Simulation summary

The (11-20) surface of Cs4CdAsP (R3m) (9.3 Å film) was studied in HSE06@PBE, where its theoretical smallest valence-to-conduction band gap at the same k-point equals 0.940 eV.
The (110) surface of Au (Fm-3m) (11.4 Å film) was studied in DFT-LDA, where its theoretical energy gap equals 0.0 eV. Measurements on bulk Au (Fm-3m) find a band gap of 0 eV (a metal, no gap).
Within DFT-LDA, a neutral N vacancy defect (Vac_{N}) (site 1 of 2) in β-Si3N4 (42-atom simulation cell, Si-rich chemical potentials) (remark: doubtful: it includes the strain energy of another functional's geometry) is found to have an E_f of 3.9 eV.
A substitutional Al impurity at the Si site (Al_{Si}) (site 1 of 2) in 4H-SiC (P63mc) (1 of 16 replaced) was studied in PBE+D3, where its theoretical largest gap near EF equals 2.124 eV and its theoretical E_LUMO − E_HOMO equals 0.000 eV. When undoped SiC (4H, P63mc) is measured, the band gap is 3.2 eV (298 K).
Within DFT-LDA, a substitutional Fe impurity at the Si site (Fe_{Si}) in TaSiC2 (P63mc) (1 of 8 replaced) is found to have a DOS near EF (about ±0.4 eV) of 0.384 states/eV per atom, a spin polarization P close to the Fermi level of -2.51 %, a net spin magnetization integrated over the cell of 1.839 μB and a maximum local spin moment of 1.778 μB.
Within LAK, the (110) surface of cubic GaSb (10.8 Å thick layer) (remark: doubtful: it includes the strain energy of another functional's geometry) is found to have a surface energy per unit area of 0.5 J m⁻².
Within DFT (PBE), PtNiGeSi (P21/m) is found to have a formation enthalpy of -0.5 eV atom⁻¹.
A substitutional Nb impurity at the Ti site (Nb_{Ti}) (site 1 of 3) in Ti3HfCN3 (R3m) (+4.5% (0001) epitaxial strain, dopant fraction 1/12) was studied in r2SCAN meta-GGA (remark: doubtful: it includes the strain energy of another functional's geometry), where its energy of substitution equals 1.3 eV.